Calculations on MgAg6Cl8 (space group Fm-3m) (+0.8% biaxial strain in the (110) plane) with PET-OMAD-S (machine-learned potential) yield an atomic volume of 21 Å^3/atom. Calculations on Cu3S2Se (space group P-6m2) (-2.4% uniaxial strain along [0001]) with rev-vdW-DF2 yield a mean density of states in a window of roughly ±0.4 eV centred on E_F of 0.321 states/eV per atom. As measured, MgCo (Fd-3m) has a volume of 15.57 Å³/atom (diffraction). With MACE-MPA-0 (machine-learned potential), we obtain for MgCo (space group P6̄m2, No. 187) an atomic volume of 14 Å^3/atom. Calculations on MoW₂C₃Si₃ (space group I4mm, No. 107) with GGA-PBEsol yield a heat of formation of 0.3 eV/atom. Calculations on CoB2SnO6 (space group R-3) with PBE+U yield a heat of formation of -2.3 eV/atom. With GGA-PBE, we obtain for Pb₂RbCsI₆ (space group P4/mmm, No. 123) an atomic volume of 53 Å^3/atom. Calculations on Zr₅C₂N₃ (space group C2/m, No. 12) (uniaxial strain ∥ [100]: +0.75%) with r²SCAN yield an a of 10.46 Å, a length of lattice vector b of 4.624 Å, a lattice parameter c of 7.357 Å, a density ρ of 6.917 g/cc, a mean nearest-neighbor separation of 2.301 Å and a minimum distance from Zr to its nearest neighbors of 2.288 Å. Calculations on AgNi₂Ge (space group Fm3̄m, No. 225) with r²SCAN yield a stiffness matrix element C44 of 12.75 GPa, a VRH Poisson's ratio of 0.472, an aggregate compressional wave velocity V_P of 4.347 km s⁻¹, a polycrystalline shear wave velocity of 1.004 km s⁻¹ and an elastic Debye temperature θ_D of 145.6 K.